First-principles data

compound & symmetry & system & method & remark & theoretical bandgap [eV] & experiment \\
\hline
t-Se & - & under uniaxial strain of +0.75% in the [1-100] direction & optB88-vdW & doubtful: it relaxed to a cell whose proportions differ from the given one's by over 8% & 0.66 & unstrained Se (P3121): band gap 1.74 eV \\
PbS2 & No. 58 & - & HSE06 & - & 1.24 & - \\
spinel CdAl2O4 & - & - & mBEEF & - & 3.56 & - \\
Zr2GaN & No. 194 & - & HSE06 & - & 0.00 & - \\
Fr2BaSrF6 & No. 225 & +1% isotropic strain within the (111) plane & PBEsol & - & 5.42 & - \\
Fe2Al3Ga & No. 5 & -0.5% isotropic strain within the (001) plane & MN15 & - & 2.01 & - \\
2H-WS2 & - & -0.75% isotropic strain within the (0001) plane & HSE06+D3(BJ) & - & 1.59 & unstrained WS2 (P63/mmc): band gap 1.35 eV (indirect, bulk) \\
YCo2BGe & No. 107 & - & r²SCAN-L & - & 0.00 & - \\
TaNb2AlB8 & No. 191 & - & PBEsol & - & 0.00 & - \\
KAgSe & P4/nmm & +3.6% shear strain between [001] and [110] & r2SCAN & - & 0.94 & - \\
Ir2AgZn3 & No. 65 & - & HSE06 & - & 0.00 & - \\
BaRh2O6 & P-31m & - & HSE06 & - & 0.00 & - \\
HfZrTiS6 & No. 8 & - & r²SCAN+rVV10 & - & 0.70 & - \\
rhombohedral Al4C3 & No. 166 & +2% isotropic strain within the (10-10) plane & DD-r²SCANH & - & 2.13 & unstrained Al4C3 (R-3m): band gap 2.3 eV (single crystal, optical absorption) \\
LaLuCu2O4 & P-3m1 & - & HSE06 & - & 3.98 & - \\
Sn2PbSiO8 & No. 65 & with the lattice vectors of Sn2GeSiO8 & PBEsol & - & 1.33 & - \\
SnSiO4 & No. 65 & at a pressure of 15 GPa & DD-r²SCANH & - & 6.21 & - \\
Hf2Si & No. 140 & under uniaxial strain of -1% in the [110] direction & HSE06 & - & 0.00 & - \\
TaRh2 & No. 65 & -0.8% isotropic strain within the (001) plane & r2SCAN & - & 0.00 & - \\
Tl2ZrCl4IBr & No. 8 & +4.5% (001) biaxial strain, out-of-plane dimension fixed & GLLB-SC & - & 4.44 & - \\
LuHTeSe & No. 6 & with the lattice vectors of YHTeSe & LDA & - & 0.57 & - \\
BaNi3Zn2 & No. 191 & - & PBEsol & - & 0.00 & - \\
Mg3STe2 & No. 164 & - & DD-r²SCANH & - & 1.64 & - \\
LiY2AuO2Te2 & No. 115 & under uniaxial strain of +0.8% in the [100] direction & HSE06 & - & 1.37 & - \\